Calculated properties

* ordered Ga₀.₂₅Al₀.₇₅N in Pm, Pm chemical order, 38% hetero-pairs: r²SCAN calculated band gap Eg 4.13 eV; vs measured: Ga0.25Al0.75N (alloy, wurtzite, P63mc): band gap 5.25 eV (film, 300 K, deep-UV photoluminescence)
* NiSnO₃ in R3̄: AM05 calculated band gap Eg 0.36 eV